Computed values

HSE predicts that Sn2LaBi3Pb2O12 in R3 has a theoretical VBM–CBM gap of 3.15 eV.
HSE gives the (10-11) alpha-Ti surface in No. 194 (film thickness 19.8 Å) a theoretical VBM–CBM gap of 0.00 eV. As measured, bulk Ti (P63/mmc) has a band gap of 0 eV (a metal, no gap).